Computed values

| compound | symmetry | case | functional | remark | highest optical phonon frequency at Γ [cm⁻¹] | measured |
|---|---|---|---|---|---|---|
| AgHgS | No. 63 | - | PET-OMAD-S (machine-learned potential) | without LO-TO splitting | 304 | - |
| Hg2La | No. 191 | - | GGA-PBEsol | without LO-TO splitting | 119 | - |
| c-BN | - | - | PET-OMAD-S (machine-learned potential) | without LO-TO splitting | 1025 | highest zone-centre phonon = 1055 cm⁻¹ (zinc blende, UV Raman) |
| TaSiC2 | R3m | - | PET-OMat-S (machine-learned potential) | without LO-TO splitting | 722 | - |
| AuCuPd2Sn | No. 156 | - | GGA-PBEsol | without LO-TO splitting | 215 | - |
| MgZnSe2 | R-3m | - | MACE-MPA-0 (machine-learned potential) | without LO-TO splitting | 247 | - |
| ordered Sc0.5In0.5N | No. 156 | - | rev-vdW-DF2 | without LO-TO splitting | 557 | - |
| rock-salt ZrC | Fm-3m | +3% biaxial strain in the (001) plane, other dimensions held | GGA-PBEsol | without LO-TO splitting | 444 | unstrained ZrC (Fm-3m): zone-centre TO phonon = 13 THz (zone-centre optical mode, TO and LO not distinguished) |
| NTiW | No. 160 | - | SevenNet-l3i5 (machine-learned potential) | without LO-TO splitting | 510 | - |
| AlB2-type B2Y | No. 191 | +1% axial strain in the [11-20] direction | LDA | without LO-TO splitting | 640 | - |
| zinc-blende OZn | - | - | GGA-PBEsol | without LO-TO splitting | 384 | OZn (P63mc): highest zone-centre phonon = 551.7 cm⁻¹ (single crystal, 10 K, inelastic neutron scattering) |
| N4NbTi3 | No. 123 | - | GGA-PBEsol | without LO-TO splitting | 605 | - |
| LuOF | R-3m | - | PET-OMAD-S (machine-learned potential) | without LO-TO splitting | 437 | - |
| β-N3Na | - | at a pressure of 9 GPa | PET-OMat-S (machine-learned potential) | without LO-TO splitting | 2358 | - |
| Au3CsSe2 | No. 164 | - | GGA-PBEsol | without LO-TO splitting | 247 | - |
| BeS2Zn | No. 156 | - | GGA-PBEsol | without LO-TO splitting | 567 | - |
| VWCN | R3m | - | GGA-PBEsol | without LO-TO splitting | 751 | - |
| NaO2Rh | No. 166 | constrained to the CuRhO2 lattice | GGA-PBE | without LO-TO splitting | 748 | - |
| O4SiTi | No. 216 | - | rigid-ion Morse (force field) | without LO-TO splitting | 1057 | - |
| α-Sc | - | - | PET-OMAD-S (machine-learned potential) | without LO-TO splitting | 190 | highest zone-centre phonon = 230.5 cm⁻¹ (inelastic neutron scattering) |
| γ-AlTi | No. 123 | (001) in-plane biaxial strain of +3% | PET-MAD-S 1.6 (machine-learned potential) | without LO-TO splitting | 327 | - |
| CsCl-type AlIr | - | - | GGA-PBE | without LO-TO splitting | 292 | - |
| rock-salt CHf | No. 225 | - | r²SCAN | without LO-TO splitting | 420 | - |
| InPPt5 | No. 123 | - | PET-OMAD-S (machine-learned potential) | without LO-TO splitting | 341 | - |
| NiRuSi2 | No. 123 | - | GGA-PBEsol | without LO-TO splitting | 448 | - |
| L10 PtZn | P4/mmm | at 7.5 GPa | LDA | without LO-TO splitting | 229 | - |
| rutile GeO2 | - | at a pressure of 4 GPa | GGA-PBEsol | without LO-TO splitting | 839 | GeO2 (rutile-type, P42/mnm) at ambient pressure: highest zone-centre phonon = 873 cm⁻¹ (300 K, micro-Raman spectroscopy) |
| rock-salt SY | - | - | AM05 | without LO-TO splitting | 298 | - |
| Al3S2 | No. 155 | - | SevenNet-l3i5 (machine-learned potential) | without LO-TO splitting | 342 | - |
| AuInSb | No. 129 | - | GGA-PBEsol | without LO-TO splitting | 138 | - |
| rutile MgF2 | P42/mnm | - | PET-OMAD-S (machine-learned potential) | without LO-TO splitting | 500 | highest zone-centre phonon = 511.2 cm⁻¹ (rutile, single crystal, 300 K, Raman spectroscopy) |
| ScPd3 | Pm-3m | on the lattice of TiPd3 | PET-OMAD-S (machine-learned potential) | without LO-TO splitting | 249 | - |